First-principles data

| Compound | Space group | System | experiment | Method | Remark | Result |
|---|---|---|---|---|---|---|
| WS2 with 12% WSe2, doped with 10^20.6 cm⁻³ Nb, grown at 1000 °C with anion share 0.75 | - | - | - | HSE06 defect energies with mass action | - | log₁₀ of the hole density in cm⁻³ 20.60; dopant chemical potential relative to saturation -0.00330 eV |
| Be$_2$Ni | I4/mmm | - | - | PBEsol | - | formation energy from the elements -0.33 eV/atom |
| CsCaP | P4/nmm | - | - | r2SCAN+rVV10 | - | formation energy from the elements -1.01 eV/atom |
| LaLiS$_2$ | R$\bar{3}$m | - | - | r2SCAN+rVV10 | - | formation energy from the elements -1.95 eV/atom |
| Sn$_3$CuRu$_2$Nb$_3$ | Imm2 | - | - | r²SCAN | - | calculated band gap 0.47 eV |
| SiC: 4H-SiC with 3 C added and 1 Si removed, structure 3c0856 | - | - | - | r²SCAN | - | energy referenced to the starting point -3.26 eV |
| Li$_2$TeO$_4$ | P2/c | - | Li2TeO4 (P4122): volume = 10.82 Å³/atom (diffraction) | r²SCAN | - | volume 10.8 Å3/atom |
| CoThGe$_2$Si | I4mm | - | - | r²SCAN | - | volume 17.5 Å3/atom |
| tiemannite (HgSe) | - | compare: structure | - | RPBE against the same structure | - | RPBE energy relative to the lower-energy structure reported for its trial 42 meV per atom |
| SnO doped to 10^19.8 cm⁻³ with thallium and grown at 700 °C in 10^−3 bar of hydrogen with the anion chemical potential a fraction 1 of the way from the anion-poor to the anion-rich limit | - | - | - | VASP (PBEsol) | hydrogen from H2 or its compound with the anion, whichever gives it the lower chemical potential | log₁₀ of the hole density in cm⁻³ 19.87; acceptor energy level 0.0606 eV; dopant chemical potential relative to saturation -0.0562 eV |
| ZrSeS | C2/m | (20-1) surface | - | r2SCAN+rVV10 | - | surface energy γ 0.28 J/m2 |
| AlSbO4 | P21212 | (101) surface | - | r2SCAN+rVV10 | - | surface energy γ 1.63 J/m2 |